## monoclinic Ca<sub>3</sub>WO<sub>6</sub> (P2<sub>1</sub>/c)
HSEsol results
calculated electronic band gap: 4.75 eV
measured: band gap 3.6 eV (powder, diffuse reflectance)

## orthorhombic ordered Mg<sub>0.5</sub>Zn<sub>0.5</sub>S (Pna2<sub>1</sub>)
HSE06 results
calculated electronic band gap: 4.09 eV

## tetragonal KBrO<sub>4</sub> (I4<sub>1</sub>/a)
G0W0 with spin-orbit coupling results
calculated electronic band gap: 7.69 eV

## cubic Mg<sub>2</sub>PdIn (F-43m)
r2SCAN results
calculated electronic band gap: 0.00 eV

## orthorhombic Mn<sub>2</sub>VO<sub>5</sub> (Pnma)
HSE06 results
calculated electronic band gap: 1.60 eV

## orthorhombic AgZnGaSe<sub>3</sub> (C222<sub>1</sub>)
HSE06 results
calculated electronic band gap: 1.58 eV

## trigonal Ga<sub>4</sub>Al<sub>2</sub>O<sub>9</sub> (P-3c1)
HSE06 results
calculated electronic band gap: 5.59 eV

## orthorhombic La(CN<sub>2</sub>)F (Cmcm)
HSE06 results
calculated electronic band gap: 3.90 eV

## tetragonal Ag<sub>2</sub>AlBS<sub>4</sub> (I-4)
HSE06 results
calculated electronic band gap: 3.21 eV

## tetragonal Sc<sub>2</sub>GeP (I4<sub>1</sub>/amd)
HSE06 results
calculated electronic band gap: 0.00 eV

## La2SnTe (C2/c)
HSE06 results
calculated electronic band gap: 0.00 eV

## cubic Cs<sub>2</sub>PdCl<sub>6</sub> (Fm-3m)
HSE06 results
calculated electronic band gap: 2.48 eV

## orthorhombic ScSbTe (Pnma)
HSE06 results
calculated electronic band gap: 0.29 eV

## tetragonal LaZnPO (P4/nmm)
HSE06 results
calculated electronic band gap: 1.43 eV
measured: band gap 1.5 eV (approximate)

## NbAsO5 (C2/c)
HSE06 results
calculated electronic band gap: 4.01 eV

## rhombohedral SrCu<sub>2</sub>Ga (R-3m)
r2SCAN results
calculated electronic band gap: 0.00 eV

## Ca2TmSbO6 (P21/c)
HSE06 results
remark: 4f levels left out
calculated electronic band gap: 5.87 eV

## tetragonal Tb<sub>2</sub>Ti<sub>2</sub>O<sub>5</sub>S<sub>2</sub> (I4/mmm)
HSE06 results
remark: 4f levels left out
calculated electronic band gap: 1.88 eV

## DyFe4B (P6/mmm, #191)
r2SCAN results
remark: 4f levels left out
calculated electronic band gap: 0.00 eV

## rhombohedral Zn<sub>2</sub>Al<sub>2</sub>O<sub>5</sub> (R3m)
HSE06 results
calculated electronic band gap: 3.98 eV

## monoclinic CaSeO<sub>3</sub> (P2<sub>1</sub>/c)
r2SCAN results
calculated electronic band gap: 4.82 eV

## trigonal Ba<sub>3</sub>MgTaNbO<sub>9</sub> (P3m1)
r2SCAN results
calculated electronic band gap: 3.53 eV

## orthorhombic Tm<sub>4</sub>Bi<sub>3</sub>Te (Cmmm)
r2SCAN+rVV10 results
remark: 4f levels left out
calculated electronic band gap: 0.00 eV

## monoclinic LaSbS<sub>3</sub> (P2<sub>1</sub>/c)
HSE06+D3 results
calculated electronic band gap: 2.17 eV